{"formula": "titanium gallium oxide (Ti6Ga2O)", "sg": "P-3m1", "case": "(20-21) facet", "xc": "r2SCAN meta-GGA", "remark": "on (20−21), next to Ga and Ti", "energy of H2's fragments side by side in r2SCAN [eV]": -1.68}
{"formula": "neodymium copper tin oxide (Nd2CuSnO6)", "sg": "P2_1/m", "xc": "r2SCAN meta-GGA", "bulk modulus [GPa]": 159}
{"formula": "NdMgCu4", "sg": "F-43m", "case": "(311) surface", "xc": "r2SCAN meta-GGA", "surface energy [J/m²]": 1.29}
{"formula": "Fe7Rh", "sg": "P-6m2", "xc": "r2SCAN meta-GGA", "net magnetic moment [μB per atom]": 2.57}
{"formula": "stannous oxide (SnO)", "sg": "Cmce", "case": "(001) facet", "xc": "r2SCAN+rVV10", "semilocal electron affinity [eV]": 3.54, "semilocal ionisation energy [eV]": 5.17, "expt.": "SnO (P4/nmm): electron affinity 3.8 eV (printed film about 4 nm thick, UPS), ionisation energy 4.65 eV (film, p-type, measured in air, photoelectron spectroscopy in air)"}
{"formula": "hafnium zirconium nitride (HfZr5N5)", "sg": "C2/m", "case": "(101) facet", "xc": "DFT (PBEsol)", "work function [eV]": 2.69}
{"formula": "tantalum tungsten oxide (Ta2W2O11)", "sg": "R-3m", "xc": "r2SCAN+rVV10", "density [g/cm³]": 6.53, "energy above competing phases [meV/atom]": 60, "cohesive energy [eV/atom]": 6.93}
{"formula": "tetragonal KN3", "sg": "I4/mcm", "xc": "HSE06 hybrid DFT", "theoretical least direct gap [eV]": 5.57}
{"formula": "calcium mercury beryllium telluride (CaHg15Be16Te32)", "sg": "I-4", "xc": "HSEsol", "net magnetic moment [μB per atom]": 0.00}
{"formula": "CdZn4TeSe4", "sg": "Imm2", "xc": "r2SCAN meta-GGA", "volume [Å³ per atom]": 24.9}
{"formula": "yttrium zirconium tin oxide (Y16Zr15SnO56)", "sg": "R-3m", "xc": "HSE06 hybrid DFT", "theoretical band gap with spin-orbit coupling [eV]": 4.48}
{"formula": "Ag2HgGeTe2Se2", "sg": "C2", "xc": "HSE06 hybrid DFT", "theoretical least direct gap [eV]": 0.58, "theoretical band gap with spin-orbit coupling [eV]": 0.43}
{"formula": "Pb15YbSe16", "sg": "Im-3m", "case": "no spin", "xc": "r2SCAN+rVV10", "theoretical band gap [eV]": 0.00}
{"formula": "Cs2HgCl2F2", "sg": "I4/mmm", "xc": "HSE06 hybrid DFT", "theoretical band gap [eV]": 3.71}
{"formula": "intermetallic FeIr2", "sg": "Immm", "case": "(110) facet", "xc": "r2SCAN meta-GGA", "surface energy [J/m²]": 2.22}
{"formula": "defect chalcopyrite CdAl2Te4", "xc": "the study of doping limits (r2SCAN+rVV10, against HSE06's band edges)", "n-type doping limit below the conduction-band bottom [eV]": 0.55, "p-type doping limit above the valence-band top [eV]": 0.45, "higher doping limit [eV]": 0.55}
{"formula": "Be2PN3", "sg": "Cmc2_1", "xc": "r2SCAN meta-GGA", "volume [Å³ per atom]": 7.8}
{"formula": "Ba16Sn7CS32", "sg": "P1", "xc": "r2SCAN+rVV10, without spin-orbit coupling, averaged at 300 K, over all directions", "remark": "or more", "mean hole mass [mₑ]": 50.00}
{"formula": "Zr3GeN2", "sg": "P6_3/mmc", "xc": "the RPA on formation and cohesion (on r2SCAN's orbitals)", "remark": "from hcp Zr", "formation energy by the RPA [eV per atom]": -1.43}
{"formula": "CuHg2BSe4", "sg": "I-42m", "case": "(110) facet", "xc": "r2SCAN+rVV10", "remark": "perhaps lowered by a distortion", "surface energy [J/m²]": 0.39}
{"formula": "Na3Sr2SbO6", "sg": "C2/m", "xc": "r2SCAN meta-GGA", "shear modulus [GPa]": 37, "Young's modulus [GPa]": 94}
{"formula": "Sr2CuGeSi2", "sg": "Fmmm", "xc": "DFT (PBEsol)", "net magnetic moment [μB per atom]": 0.00}
{"formula": "hafnium gallium silicide (Hf2GaSi)", "sg": "P2_1/m", "case": "(011) facet", "xc": "r2SCAN meta-GGA", "surface energy [J/m²]": 2.01}
{"formula": "barium zinc nitride (Ba9Zn4N)", "sg": "I4/m", "xc": "r2SCAN+rVV10", "theoretical band gap [eV]": 0.00}
{"formula": "Zn16GeSi15As16P16", "sg": "C2", "xc": "r2SCANh", "volume [Å³ per atom]": 20.1}
{"formula": "intermetallic Ta2Mo", "sg": "I4/mmm", "xc": "r2SCAN+rVV10", "volume [Å³ per atom]": 17.0}
{"formula": "orthorhombic strontium plumbate", "sg": "Pnma", "xc": "DFT (PBEsol)", "formation energy [eV per atom]": -1.80, "expt.": "formation enthalpy -949.4 kJ/mol (powder, 298.15 K, isoperibol solution calorimetry in 6M HCl)"}
{"formula": "AgCuCdSiTe4", "sg": "I-4", "xc": "HSE06 hybrid DFT", "theoretical least direct gap [eV]": 1.16, "theoretical band gap with spin-orbit coupling [eV]": 0.94, "density [g/cm³]": 5.71, "energy above competing phases [meV/atom]": 2}
{"formula": "thallium hafnium selenide (Tl2HfSe3)", "sg": "P2_1/m", "xc": "r2SCAN+rVV10", "density [g/cm³]": 8.22, "energy above competing phases [meV/atom]": -10, "cohesive energy [eV/atom]": 4.28}
{"formula": "barium zirconium oxide (Ba4Zr3O10)", "sg": "I4/mmm", "xc": "a fit to the RPA's screening (on r2SCAN's bands)", "inverse range of the screening [Å⁻¹]": 1.39}
{"formula": "InSiSe3", "sg": "P-31m", "xc": "a fit to the RPA's screening (on r2SCAN's bands)", "inverse range of the screening [Å⁻¹]": 1.21}
{"formula": "ordered MnSb0.25As0.75", "sg": "P-6m2", "xc": "r2SCAN meta-GGA", "largest atomic moment [μB]": 3.79, "magnetisation [T]": 1.17, "size of the spin polarisation at Fermi level [%]": 7, "lead of parallel spins over the best other order [meV per magnetic atom]": 40}